compound  symmetry  system  functional  result  measured
Y4Ni3Bi8 intermetallic  P-4m2  -  r²SCAN+rVV10  volume per atom 25 Å^3/atom  -
Au6InAl2 intermetallic  C2/c  (0 0 1) facet  r2SCAN  surface energy γ 0.7 J/m²  -
gamma-Zn3(PO4)2  P21/c  -  r²SCAN+rVV10  net spin moment 0.0 μ_B/atom  -
Th2FeAl4Ge2 (thorium iron aluminum germanide)  I4/mmm  (0 0 1) facet  r2SCAN  vacuum work function 2.6 eV  -
Li2O6TeZr  R3  -  r²SCAN (on a learned potential's structures, which DFT didn't relax again where its forces were small, with any size correction from that potential's own relaxations)  interstitial Cu migration barrier along the lowest-energy path 0.218 eV  -
triclinic CuO4W  P-1  -  r²SCAN+U+rVV10  bulk modulus K 139 GPa  bulk modulus 139 GPa (triclinic cuproscheelite, high-pressure powder x-ray diffraction)
Ni2GaGe3 (nickel gallium germanide)  C2221  (1 2 0) facet, no spin  r2SCAN  surface energy γ 1.1 J/m²  -
ramsdellite O2Ti  -  -  r²SCAN+rVV10  computed bandgap energy 3.0 eV  O2Ti (anatase, I41/amd): band gap 3.2 eV
BaAgTe2 (barium silver telluride)  P4/nmm  -  HSE06  computed bandgap energy 0.0 eV  -
MgWO4 (magnesium tungsten oxide)  C2/m  -  r2SCAN  ρ 5.60 g cm⁻³; ΔE vs. competing phases 45 meV atom⁻¹; crystal binding energy relative to isolated atoms 6.12 eV atom⁻¹  MgWO4 (P2/c): density 6.89 g/cm³
Ir4Al13 intermetallic  C2/m  (1 1 -2) facet  r2SCAN  surface energy γ 1.4 J/m²  -
full-Heusler Ni2SnTi  -  (3 3 1) facet, no spin  PBEsol  surface energy γ 1.8 J/m²  -